Calculated properties

r2SCAN meta-GGA predicts that AgFe<sub>8</sub> in I4/mmm, tetragonal (remark: doubtful: it includes the strain energy of another functional's geometry) has a heat of formation of 0.1 eV/atom.
DFT (PBEsol) gives SnZr<sub>2</sub> in P4/nmm, tetragonal (in the unit cell of Zr<sub>2</sub>Ge) a B<sub>0</sub> of 181 GPa.
HSE06 hybrid DFT predicts that La<sub>3</sub>PbRu in Pm-3m, cubic has a heat of formation of -0.5 eV/atom.
PET-OMAD-S (machine-learned potential) predicts that Al<sub>4</sub>AsIn<sub>3</sub>P<sub>6</sub> in R3m, rhombohedral has a shear modulus (VRH average) of 34.20 GPa, a Hill-averaged Young's modulus of 88.63 GPa, an elastic tensor component C<sub>11</sub> of 123.7 GPa, an elastic tensor component C<sub>12</sub> of 49.76 GPa, an elastic tensor component C<sub>13</sub> of 41.43 GPa and an elastic tensor component C<sub>33</sub> of 138.7 GPa.
rMS-RPBEl gives Al<sub>3</sub>Ir<sub>2</sub>Mn in P4/mmm, tetragonal ((110)-plane biaxial strain: -2.4%) a near-Fermi-level density of states (DOS, window half-width ≈ 0.2 eV) of 0.297 states/eV per atom, a spin polarisation of the electronic states near the Fermi level of -65.87 % and a maximum local spin moment of 1.593 Bohr magnetons.
DFT-LDA gives NaSe<sub>4</sub>U in R-3m, rhombohedral a volume of 24 Å3/atom.
r2SCAN meta-GGA predicts that Ba<sub>3</sub>EuO<sub>10</sub>Ti<sub>4</sub> in I4/mmm, tetragonal has an elastic tensor component C<sub>13</sub> of 72.88 GPa, an elastic tensor component C<sub>33</sub> of 165.1 GPa, an elastic tensor component C<sub>44</sub> of 73.17 GPa, a maximum local spin moment of 6.795 Bohr magnetons, a VRH Poisson's ratio of 0.248 and a polycrystalline P-wave velocity of 6.325 km/s.
HSE06 hybrid DFT predicts that CuMgRbTe<sub>2</sub> in I-4m2, tetragonal (+3% [110] uniaxial strain, lateral dimensions fixed) (remark: doubtful) has a m<sub>h</sub>* (harmonic average over directions) of 0.712 m_0.
TASK predicts that Mg<sub>4</sub>SeTe<sub>4</sub>Zn in Cm, monoclinic ((001) plane strained biaxially by +2.25%, remaining dimensions unchanged) has a theoretical E<sub>g</sub> of 3.6 eV.
optB88-vdW gives HfPd in P4/nmm, tetragonal ((110)-plane biaxial strain: +1.5%) (remark: doubtful) a mean Fermi velocity ⟨v<sub>F</sub>⟩ of 2.428 10⁵ m/s.
SevenNet-l3i5 (machine-learned potential) predicts that Mn<sub>3</sub>S<sub>2</sub>Te in P6<sub>3</sub>mc, hexagonal has a lowest optical-branch frequency at the BZ center (negative for an imaginary mode) of 23.81 cm^-1.
DFT (PBEsol) gives Zn2InP2 in I4/mmm (remark: without LO-TO splitting) a highest phonon wavenumber at q = 0 (without LO–TO splitting) of 272 cm^-1.
DFT-LDA gives Al<sub>3</sub>Co<sub>3</sub>MoNb in Pmm2, orthorhombic a total magnetic moment per atom of 0.2 μ_B/atom.
GW (G0W0@PBEsol) gives C<sub>7</sub>H<sub>4</sub>BrNO in P2<sub>1</sub>, monoclinic (pressure: 2 GPa) a theoretical minimum direct band gap of 4.692 eV.
PET-OMat-S (machine-learned potential) predicts that NaLi2WO4 in I-42m has a volume of 12 Å3/atom.
HSEsol gives CH<sub>7</sub>P<sub>7</sub>O<sub>4</sub> in Pc, monoclinic (pressure: 3 GPa) (remark: doubtful) a m<sub>h</sub>* (harmonic average over directions) of 1.128 m_0.
r2SCAN+SOC predicts that NbPt<sub>3</sub> in Pm-3m, cubic (uniaxially strained by +0.75% along [001]) has a volume of 16 Å3/atom. As measured, unstrained NbPt3 (P21/m) has a volume of 15.35 Å³/atom (diffraction).
PET-MAD-S 1.6 (machine-learned potential) gives Ti2TaIr in P4/mmm a heat of formation of -0.5 eV/atom.
SevenNet-l3i5 (machine-learned potential) predicts that Nb<sub>2</sub>PbS<sub>6</sub> in P-31m, trigonal has a shear modulus (VRH average) of 12.15 GPa, a Hill-averaged Young's modulus of 32.29 GPa, an elastic tensor component C<sub>11</sub> of 72.35 GPa, an elastic tensor component C<sub>12</sub> of 42.41 GPa, an elastic tensor component C<sub>13</sub> of 18.08 GPa and an elastic tensor component C<sub>33</sub> of 28.27 GPa.
vdW-DF2 gives Mo<sub>5</sub>PdTaTi in Immm, orthorhombic a near-Fermi-level density of states (DOS, window half-width ≈ 0.2 eV) of 0.978 states/eV per atom.
DFT-LDA predicts that AsBi<sub>3</sub>Ga<sub>3</sub>In in Amm2, orthorhombic has a heat of formation of 0.0 eV/atom.
HSE06 hybrid DFT predicts that Mg<sub>2</sub>Pb<sub>3</sub>S<sub>3</sub>Se<sub>2</sub> in R-3m, rhombohedral has a theoretical E<sub>g</sub> of 1.0 eV.
r2SCAN meta-GGA gives Co<sub>2</sub>CuNi in P2<sub>1</sub>/m, monoclinic a total magnetic moment per atom of 1.1 μ_B/atom.
r2SCAN meta-GGA predicts that WCo in Pm-3m (remark: not the ground state) has a volume of 14 Å3/atom.
HSE06 hybrid DFT predicts that Pb<sub>3</sub>Te<sub>4</sub> in C2/m, monoclinic has a volume of 36 Å3/atom.
PET-MAD-S 1.6 (machine-learned potential) gives MoN<sub>6</sub>TaW<sub>4</sub> in P-6m2, hexagonal ((11-20)-plane biaxial strain: +3%) a volume of 11 Å3/atom.
WC gives CdPd<sub>6</sub>Sb in P4/mmm, tetragonal a theoretical E<sub>g</sub> of 0.0 eV.
DFT (PBEsol) predicts that H<sub>3</sub>Li<sub>3</sub>MoO<sub>3</sub> in R3, rhombohedral (remark: doubtful) has a m<sub>h</sub>* (harmonic average over directions) of 3.058 m_0.
r2SCAN meta-GGA gives AgIn<sub>5</sub>La in P4/mmm, tetragonal a near-Fermi-level density of states (DOS, window half-width ≈ 0.2 eV) of 0.412 states/eV per atom.
DFT (PBEsol) gives AgZn<sub>5</sub> in Cmmm, orthorhombic (uniaxially strained by -0.75% along [010]) a near-Fermi-level density of states (DOS, window half-width ≈ 0.2 eV) of 0.293 states/eV per atom, a strain energy of 0.280 meV atom⁻¹ and an axial stress under uniaxial loading (tensile positive) of -0.706 GPa.
HSE06 hybrid DFT gives monoclinic O<sub>3</sub>W in P2<sub>1</sub>/c, monoclinic ((010) plane strained biaxially by +1.5%, remaining dimensions unchanged) a theoretical E<sub>g</sub> of 2.5 eV. As measured, unstrained O3W (monoclinic, P21/c) has a band gap of 2.8 eV.
r2SCAN meta-GGA gives Ga<sub>2</sub>NP in Pmn2<sub>1</sub>, orthorhombic a B<sub>0</sub> of 121 GPa.